crystal & symmetry & theory & result & measured \\
\hline
Co$_{3}$Ni$_{4}$Cu & P3m1, No. 156 & MACE-MPA-0 (machine-learned potential) & elastic constant C44 65.29 GPa; Poisson's ratio (Hill average) 0.308; longitudinal speed of sound in a polycrystal 5.830 km/s; transverse speed of sound in a polycrystal 3.072 km/s; elastic Debye temperature 459.1 K & - \\
In2Te5 & I4/m & PET-OMat-S (machine-learned potential) & elastic constant C44 16.19 GPa; Poisson's ratio (Hill average) 0.140; longitudinal speed of sound in a polycrystal 2.475 km/s; transverse speed of sound in a polycrystal 1.601 km/s; elastic Debye temperature 157.1 K & - \\
YGaN2 & P4/mmm & PBEsol & elastic constant C44 104.1 GPa & - \\
PtCu4Al2 & R3m & EAM (force field) & elastic constant C44 30.55 GPa; Poisson's ratio (Hill average) 0.356; longitudinal speed of sound in a polycrystal 3.958 km/s; transverse speed of sound in a polycrystal 1.872 km/s; elastic Debye temperature 263.8 K & - \\
Hf4NbTa5Si6 & P3 & PET-OMAD-S (machine-learned potential) & elastic constant C44 56.87 GPa & - \\
Ba$_{3}$HfO$_{5}$ & I4/mcm, No. 140 & SevenNet-0 (machine-learned potential) & elastic constant C44 26.13 GPa & - \\
AuCu3-type LaTl$_{3}$ & - & LDA & elastic constant C44 28.32 GPa; Poisson's ratio (Hill average) 0.316; longitudinal speed of sound in a polycrystal 2.820 km/s; transverse speed of sound in a polycrystal 1.463 km/s; elastic Debye temperature 162.4 K & - \\
fcc Pt & - & PBEsol & elastic constant C44 80.58 GPa; Poisson's ratio (Hill average) 0.392; transverse speed of sound in a polycrystal 1.777 km/s; elastic Debye temperature 242.7 K & C44 = 76 GPa (fcc), Poisson's ratio = 0.39, transverse speed of sound = 1.67 km/s (298 K), Debye temperature = 233 K (calorimetric, low temperature) \\